How well do first-principles methods describe In2Te3 (F-43m)?

Lattice constant a. Measurements give 18.4 Å (α, ordered sphalerite type) and 18.486 Å (α, ordered-vacancy zincblende type, probably mixture of two ordered phases). Calculations give 18.64 Å with r2SCAN+D3(BJ).

Volume. Experiment gives 35.18 Å³/atom (diffraction). Calculations give 35.82 Å³/atom with r2SCAN+rVV10, 38.81 Å³/atom with BEEF-vdW, 37.25 Å³/atom with rVV10, 35 Å³/atom with vdW-DF-C09 and 35.96 Å³/atom with r2SCAN+D3(BJ).